SevenNet-l3i5 (machine-learned potential) run on B2Cs4LiNaP4 (space group No. 8) finished: polycrystalline shear modulus in the Voigt-Reuss-Hill approximation = 6.15 GPa, E_VRH = 15.37 GPa, Poisson's ratio (Voigt–Reuss–Hill average) = 0.250, v_L (polycrystal) = 2.462 km s⁻¹, transverse elastic wave velocity in the polycrystal = 1.421 km s⁻¹, elastic-constant Debye temperature T_D = 147.7 K
r2SCAN run on BGaIn2P4 (space group No. 121), lattice parameters set to In2GaBAs4 values finished: polycrystalline shear modulus in the Voigt-Reuss-Hill approximation = 44.72 GPa, E_VRH = 103.1 GPa, elastic modulus C11 = 93.19 GPa, elastic modulus C12 = 23.13 GPa, elastic modulus C13 = 27.32 GPa
MACE-MPA-0 (machine-learned potential) run on Pb5SSe2Te2 (space group R-3m), R-3m order with 43% unlike pairs finished: polycrystalline shear modulus in the Voigt-Reuss-Hill approximation = 21.49 GPa, E_VRH = 55.08 GPa, elastic modulus C11 = 68.90 GPa, elastic modulus C12 = 24.45 GPa, elastic modulus C13 = 32.79 GPa, elastic modulus C33 = 60.48 GPa
rVV10 run on Cd8Se5Te3 (space group No. 8) finished: polycrystalline shear modulus in the Voigt-Reuss-Hill approximation = 11.31 GPa, E_VRH = 29.50 GPa, Poisson's ratio (Voigt–Reuss–Hill average) = 0.304
PET-OMat-S (machine-learned potential) run on Al5As3In3Sb5 (space group No. 160) finished: polycrystalline shear modulus in the Voigt-Reuss-Hill approximation = 24.98 GPa, E_VRH = 63.78 GPa, elastic modulus C11 = 82.80 GPa, elastic modulus C12 = 30.56 GPa, elastic modulus C13 = 26.52 GPa, elastic modulus C33 = 95.63 GPa
PBEsol run on CoSiV (space group No. 166) finished: polycrystalline shear modulus in the Voigt-Reuss-Hill approximation = 86.21 GPa, E_VRH = 225.3 GPa, elastic modulus C11 = 292.8 GPa, elastic modulus C12 = 148.0 GPa, elastic modulus C13 = 142.8 GPa
EAM (force field) run on MoPd3 (space group R-3m) finished: polycrystalline shear modulus in the Voigt-Reuss-Hill approximation = 32.83 GPa, E_VRH = 91.55 GPa, elastic modulus C11 = 202.6 GPa, elastic modulus C12 = 117.6 GPa, elastic modulus C13 = 106.7 GPa, elastic modulus C33 = 233.6 GPa
PET-OMAD-S (machine-learned potential) run on double perovskite CoNbO6Sr2 (space group No. 225) finished: polycrystalline shear modulus in the Voigt-Reuss-Hill approximation = 104.1 GPa, E_VRH = 261.9 GPa, elastic modulus C11 = 338.2 GPa, elastic modulus C12 = 101.6 GPa, elastic modulus C44 = 95.57 GPa, Poisson's ratio (Voigt–Reuss–Hill average) = 0.258
MACE-MPA-0 (machine-learned potential) run on Ba2O2PbS2 (space group No. 11) finished: polycrystalline shear modulus in the Voigt-Reuss-Hill approximation = 13.00 GPa, E_VRH = 34.11 GPa, Poisson's ratio (Voigt–Reuss–Hill average) = 0.312, v_L (polycrystal) = 2.941 km s⁻¹, transverse elastic wave velocity in the polycrystal = 1.537 km s⁻¹, elastic-constant Debye temperature T_D = 175.2 K
PET-OMat-S (machine-learned potential) run on Ag6AuSc4Zn (space group No. 107) finished: polycrystalline shear modulus in the Voigt-Reuss-Hill approximation = 35.56 GPa, E_VRH = 94.07 GPa, elastic modulus C11 = 167.2 GPa, elastic modulus C12 = 27.31 GPa, elastic modulus C13 = 63.46 GPa, elastic modulus C33 = 155.9 GPa
MACE-MPA-0 (machine-learned potential) run on Al8P4As3Sb (space group P3m1) finished: polycrystalline shear modulus in the Voigt-Reuss-Hill approximation = 35.12 GPa, E_VRH = 92.32 GPa, elastic modulus C11 = 128.7 GPa, elastic modulus C12 = 62.76 GPa, elastic modulus C13 = 52.17 GPa, elastic modulus C33 = 155.2 GPa
MACE-MPA-0 (machine-learned potential) run on AlNaSe2 (space group No. 122) finished: polycrystalline shear modulus in the Voigt-Reuss-Hill approximation = 7.86 GPa, E_VRH = 21.74 GPa, elastic modulus C11 = 68.15 GPa, elastic modulus C12 = 25.34 GPa, elastic modulus C13 = 28.41 GPa, elastic modulus C33 = 26.30 GPa
PBEsol run on AlAs2Ga2Sb (space group No. 156) finished: polycrystalline shear modulus in the Voigt-Reuss-Hill approximation = 35.03 GPa, E_VRH = 88.39 GPa, elastic modulus C11 = 112.6 GPa, elastic modulus C12 = 41.10 GPa, elastic modulus C13 = 28.81 GPa, elastic modulus C33 = 134.2 GPa
MACE-MPA-0 (machine-learned potential) run on KIrTe2 (space group R-3m) finished: polycrystalline shear modulus in the Voigt-Reuss-Hill approximation = 20.70 GPa, E_VRH = 53.00 GPa, elastic modulus C11 = 98.81 GPa, elastic modulus C12 = 30.79 GPa, elastic modulus C13 = 22.20 GPa, elastic modulus C33 = 44.59 GPa
MACE-MPA-0 (machine-learned potential) run on CrPt3 (space group No. 194) finished: polycrystalline shear modulus in the Voigt-Reuss-Hill approximation = 79.73 GPa, E_VRH = 214.0 GPa, elastic modulus C11 = 392.7 GPa, elastic modulus C12 = 178.1 GPa, elastic modulus C13 = 138.7 GPa, elastic modulus C33 = 347.8 GPa
MACE-MPA-0 (machine-learned potential) run on PbTe (space group Fm-3m), on the lattice of InTe finished: polycrystalline shear modulus in the Voigt-Reuss-Hill approximation = 24.68 GPa, E_VRH = 66.37 GPa, elastic modulus C11 = 163.5 GPa, elastic modulus C12 = 25.01 GPa, elastic modulus C44 = 10.23 GPa, Poisson's ratio (Voigt–Reuss–Hill average) = 0.345 [experiment: unstrained PbTe (Fm-3m): shear modulus = 22.6 GPa, C11 = 107.2 GPa (302 K, ultrasonic pulse-echo), Poisson's ratio = 0.256 (isotropic average of measured elastic constants); unstrained PbTe (altaite, Fm-3m): C12 = 7.7 GPa (298 K), C44 = 13 GPa (298 K); unstrained PbTe (rock salt, Fm-3m): Young's modulus = 54.1 GPa (ultrasonic sound velocity)]